Simulation summary

## HfFeNi6 (space group P4/mmm), +1% uniaxial strain along [001]
PBEsol results
electronic DOS in a window of about ±0.2 eV centered on the Fermi energy: 0.567 states/eV per atom
spin polarisation near the Fermi level: -36.69 %
max. atomic spin moment ms: 3.030 Bohr magnetons
energy difference ΔE with respect to the unstrained lattice: 0.567 meV per atom
uniaxial stress σ (positive in tension): 1.673 GPa

## PBr2 (space group P-1)
r2SCAN+D3(BJ) results
heat of formation: -0.53 eV per atom

## Fe2OTeCl2 (space group Pmmn), at 1 GPa
rVV10 results
electronic DOS in a window of about ±0.4 eV centered on the Fermi energy: 0.755 states/eV per atom
spin polarisation near the Fermi level: -42.17 %
max. atomic spin moment ms: 3.041 Bohr magnetons

## Mg2Al2S3Te2 (space group P-3m1)
MACE-MPA-0+D3(BJ) (machine-learned potential) results
remark: without LO-TO splitting
top zone-centre optical mode: 546 cm-1

## AgCu2GaS4 (space group Pmn21), -1% uniaxial strain along [001]
PBEsol+DMFT results
maximum PM-phase persistent d-shell moment: 0.031 Bohr magnetons
largest instantaneous d-shell magnetic moment: 0.464 Bohr magnetons
quasiparticle mass enhancement: 1.015

## HAlSO5 (space group C2/c)
PBEsol results
conduction-band effective mass: 0.49 m0

## Tl2SnF2Cl4 (space group C2/m)
r2SCAN+rVV10 results
atomic volume: 24.2 Å³/atom

## MnPt4CoNi3 (space group Imm2), +3% biaxial strain in the (001) plane
N12 results
electronic DOS in a window of about ±0.2 eV centered on the Fermi energy: 1.139 states/eV per atom
spin polarisation near the Fermi level: -35.99 %
max. atomic spin moment ms: 3.240 Bohr magnetons

## VNb2Mo4 (space group R3m)
PBEsol results
electronic DOS in a window of about ±0.2 eV centered on the Fermi energy: 0.940 states/eV per atom

## InSbS3 (space group P3m1)
HSE06+D3(BJ) results
conduction-band effective mass: 0.24 m0

## Hg2ZnTe3 (space group P-3m1)
r2SCAN results
remark: doubtful
electronic DOS in a window of about ±0.2 eV centered on the Fermi energy: 0.491 states/eV per atom

## Fe3Pt2PdNi6 (space group Pmm2), at 2.5 GPa
PBEsol results
maximum first-shell bond length around platinum: 2.662 Å
relative change in volume ΔV/V0: -1.070 %

## Ga4Al4Te3SeS4 (space group P3m1), -4.5% uniaxial strain along [11-20], other dimensions held
r2SCAN+D3(BJ) results
energy difference ΔE with respect to the unstrained lattice: 18.23 meV per atom
uniaxial stress σ (positive in tension): -5.286 GPa

## LaGe4C4 (space group P-6m2)
r2SCAN results
electronic DOS in a window of about ±0.2 eV centered on the Fermi energy: 0.362 states/eV per atom

## SeO2 (space group P212121), +3.6% shear strain between [100] and [001]
rev-vdW-DF2 results
energy difference ΔE with respect to the unstrained lattice: 1.034 meV per atom
shear component of the stress tensor: 0.621 GPa

## V3PbC (space group Cmcm)
PBEsol results
electronic DOS in a window of about ±0.2 eV centered on the Fermi energy: 0.732 states/eV per atom

## GdC2 (space group C2/c)
PBEsol+U results
electronic DOS in a window of about ±0.2 eV centered on the Fermi energy: 0.259 states/eV per atom
spin polarisation near the Fermi level: -1.07 %
max. atomic spin moment ms: 6.868 Bohr magnetons

## Fe2Co7Pt3 (space group Cm)
WC results
electronic DOS in a window of about ±0.4 eV centered on the Fermi energy: 1.012 states/eV per atom
spin polarisation near the Fermi level: -51.36 %
max. atomic spin moment ms: 2.745 Bohr magnetons

## CsCl-type cadmium(II) oxide, at 12 GPa
vdW-DF-cx results
atomic volume: 11.3 Å³/atom
lab value: CdO (Fm-3m) at ambient pressure: volume = 12.94 Å³/atom (diffraction)

## SnMoS4 (space group I41md)
HSE06 results
remark: doubtful
calculated lowest direct bandgap: 0.647 eV

## TaNb2Co2Al7 (space group Cm)
SevenNet-0 (machine-learned potential) results
polycrystalline shear modulus in the Voigt-Reuss-Hill approximation: 34.62 GPa
Young's modulus (Voigt–Reuss–Hill average): 96.75 GPa
Poisson's ratio νH in the Hill approximation: 0.397
vL (polycrystal): 5.755 km s⁻¹
polycrystalline transverse sound velocity: 2.375 km s⁻¹
elastic Debye temperature θD: 323.1 K

## Cs2ZrClBr5 (space group I4mm)
PBEsol results
min. optical phonon freq. at Γ (imag. as negative): 25.89 cm-1

## MnAuLi (space group I4mm), on the lattice of MnAuAg
PBEsol results
electronic DOS in a window of about ±0.2 eV centered on the Fermi energy: 0.390 states/eV per atom
average Fermi velocity: 5.749 10⁵ m/s
spin polarisation near the Fermi level: -23.70 %
max. atomic spin moment ms: 3.917 Bohr magnetons
Ku: -0.213 MJ/m³
orbital moment of the most magnetic element: -0.002 Bohr magnetons

## HgSnSTe (space group P4/mmm)
r2SCAN results
heat of formation: -0.12 eV per atom